Formula & Space group & Case & Method & Result & observed \\
\hline
Li₃BiSe₃S & Cm, monoclinic & - & GGA-PBEsol & volume 24.3 Å^3/atom & - \\
BaNi3Ag2 & P6/mmm & - & vdW-DF2 & formation energy -0.02 eV per atom & - \\
anticotunnite dilithium oxide & - & -2.4% biaxial strain in the (001) plane & GGA-PBEsol & volume 7.3 Å^3/atom & unstrained Li2O (Fm-3m): volume = 8.23 Å³/atom (diffraction) \\
Sc₃Pt₂ & P-3m1, trigonal & - & GGA-PBEsol & density of states N(E) averaged over approximately EF ± 0.2 eV 0.533 states/eV per atom; Voigt–Reuss–Hill shear modulus 47.40 GPa; Hill Young's modulus EH 125.5 GPa; c11 175.5 GPa; c12 86.17 GPa; c13 90.86 GPa & - \\